DFT results

When Sn (I41/amd) is measured, the volume is 27.06 Å³/atom (298 K, diffraction). Within r2SCAN+rVV10, Sn (Pbam, No. 55) is found to have a volume of 36.2 A^3/atom.

TiTaWAl (Pmmm, No. 47) was studied in PBEsol, where its volume equals 16.0 A^3/atom.

Within PBEsol, MnFeGa (I4mm, No. 107) is found to have a volume of 11.9 A^3/atom.

Within OFR2, InGa3Al2P6 (P3m1) is found to have a volume of 21.0 A^3/atom.